Calculated properties

[DFT (PBEsol)] trigonal InAl2P2As (space group P3m1, no. 156), biaxial ε∥ = +1.5%, (10-10) plane: lowest optical phonon at the zone centre (negative if imaginary) = 55.10 cm⁻¹, mean lattice thermal conductivity at 300 K = 19.49 W/(m K), lattice thermal conductivity across the c axis at 300 K = 23.00 W/(m K), lattice thermal conductivity along the c axis at 300 K = 12.48 W/(m K), mean lattice thermal conductivity at 300 K with a single isotope of each element = 19.51 W/(m K)
[DFT (PBEsol)] tetragonal Cd2HgZnSe4 (space group P-4m2, no. 115): lowest optical phonon at the zone centre (negative if imaginary) = 21.79 cm⁻¹, mean lattice thermal conductivity at 300 K = 1.581 W/(m K), lattice thermal conductivity across the c axis at 300 K = 1.781 W/(m K), lattice thermal conductivity along the c axis at 300 K = 1.182 W/(m K), mean lattice thermal conductivity at 300 K with a single isotope of each element = 1.597 W/(m K)
[SevenNet-l3i5 (machine-learned potential)] orthorhombic BiMoN3 (space group Cmcm, no. 63): lowest optical phonon at the zone centre (negative if imaginary) = -69.58 cm⁻¹
[DFT (r2SCAN)] CaScZn4 (space group Pmmm), -1% biaxial strain in the (001) plane: lowest optical phonon at the zone centre (negative if imaginary) = 95.26 cm⁻¹
[PET-OMAD-S (machine-learned potential)] Zn3SbI3 (space group Pm): lowest optical phonon at the zone centre (negative if imaginary) = 31.91 cm⁻¹
[DFT (PBEsol)] rhombohedral BaSrLaRuO6 (space group R3, no. 146), [11-20] axis strained by +3%, remaining dimensions unchanged (remark: not the ground state): lowest optical phonon at the zone centre (negative if imaginary) = 90.06 cm⁻¹
[PET-MAD-S 1.6 (machine-learned potential)] TiAl2 (space group Cmmm), -1% biaxial strain in the (100) plane: lowest optical phonon at the zone centre (negative if imaginary) = 215.6 cm⁻¹
[rVV10] orthorhombic SiHF3 (space group Cmc21, no. 36), under an applied pressure of 3 GPa: lowest optical phonon at the zone centre (negative if imaginary) = 67.73 cm⁻¹
[PET-OMat-S (machine-learned potential)] tetragonal ordered Hg0.2Zn0.8Te (space group I-4m2, no. 119): lowest optical phonon at the zone centre (negative if imaginary) = 26.81 cm⁻¹
[DFT (r2SCAN)] monoclinic Cu2NiPbO4 (space group P2/m, no. 10) (remark: not the ground state): lowest optical phonon at the zone centre (negative if imaginary) = 52.66 cm⁻¹
[DFT (PBEsol)] trigonal Sc3Zn2Ga (space group P-3m1, no. 164), biaxial ε∥ = -1.6%, (0001) plane: lowest optical phonon at the zone centre (negative if imaginary) = 100.9 cm⁻¹
[DFT (PBEsol)] tetragonal TiIrRhSn (space group I-4m2, no. 119) (remark: doubtful: differences from other cells or methods may come from unequal k-meshes, smearings or other settings): lowest optical phonon at the zone centre (negative if imaginary) = 116.5 cm⁻¹
[r²SCAN+D3(BJ)] tetragonal ZrSiO4 (space group I41/amd, no. 141), under biaxial strain of +4.5% in the (110) plane, other dimensions fixed: lowest optical phonon at the zone centre (negative if imaginary) = 150.2 cm⁻¹, mean electronic relative permittivity = 3.982, long-wavelength refractive index (mean over directions) = 1.996; vs measured: unstrained ZrSiO4 (zircon, I41/amd): electronic permittivity 3.84 (at optical frequencies, approximate), refractive index 1.925 (at 589 nm)
[SOGGA11] cubic MgTiPtIr (space group F-43m, no. 216): lowest optical phonon at the zone centre (negative if imaginary) = 98.40 cm⁻¹
[DFT (PBEsol)] anticotunnite Li2O, uniaxially strained by -0.5% along [010]: lowest optical phonon at the zone centre (negative if imaginary) = 158.5 cm⁻¹, mean electronic relative permittivity = 3.095, long-wavelength refractive index (mean over directions) = 1.759; vs measured: unstrained Li2O (Fm-3m): electronic permittivity 2.68 (infrared reflectivity), refractive index 1.644 (at 589 nm, handbook value)
[PET-MAD-S 1.6 (machine-learned potential)] rhombohedral CdZn4SeTe4 (space group R3m, no. 160), biaxial ε∥ = -1.2%, (10-10) plane: lowest optical phonon at the zone centre (negative if imaginary) = 25.91 cm⁻¹